First-principles data

At the GGA-PBEsol level, a (100)-oriented surface of LuCuAs2 [No. 129] (5.7 Å film) shows a surface energy of 1.42 J/m2.

According to BEEF-vdW, the (001) surface of CrRu2 [C2/m] (12.0 Å film) (remark: doubtful: it includes the strain energy of another functional's geometry) has a surface energy of 2.99 J/m2.

According to rev-vdW-DF2, neutral hydrogen in an interstitial position (H_i) in Pt2SSe3 [No. 156] (24-atom cell) has a density of states within about 0.4 eV of the Fermi level of 0.266 states/eV per atom.

At the r2SCAN meta-GGA level, iridium replacing cobalt (Ir_Co) in Nb3Co [No. 223] (1 in 8) shows a density of states within about 0.4 eV of the Fermi level of 0.911 states/eV per atom.

According to GGA-PBEsol, CoAsS [No. 29] has a calculated band gap of 0.78 eV. Experiment gives CoAsS (Pca21) a band gap of 0.6 eV (cobaltite, 298 K).

At the PBEsol+DMFT level, ZrNiCuZn [No. 216] shows a largest lasting moment of a d shell in the paramagnet of 0.108 μB and a largest instantaneous moment of a d shell of 0.998 μB.

According to HSE06 hybrid DFT, a (010)-oriented surface of PtPdTe2Se2 [No. 7] (6.5 Å film) has a calculated band gap of 0.88 eV.

According to DFT-LDA, a (101)-oriented surface of CaPb [No. 123] (11.2 Å film) (remark: doubtful: it includes the strain energy of another functional's geometry) has a surface energy of 0.68 J/m2.

According to GGA-PBEsol, VMo7 [No. 123] has a density of states within about 0.4 eV of the Fermi level of 0.566 states/eV per atom.

According to HSE06 hybrid DFT, chalcopyrite AgGaS2 [I-42d] has a volume of 21.7 Å³/atom. Experimentally, it has a volume of 21.15 Å³/atom (diffraction).

According to optB88-vdW, the (100) surface of TaNb2Si2 [P4/mbm] (6.7 Å film) (remark: doubtful: it includes the strain energy of another functional's geometry) has a surface energy of 2.62 J/m2.

At the HSE06 hybrid DFT level, a (010)-oriented surface of LiMgInO3 [No. 44] (8.6 Å film) shows a surface energy of 0.91 J/m2.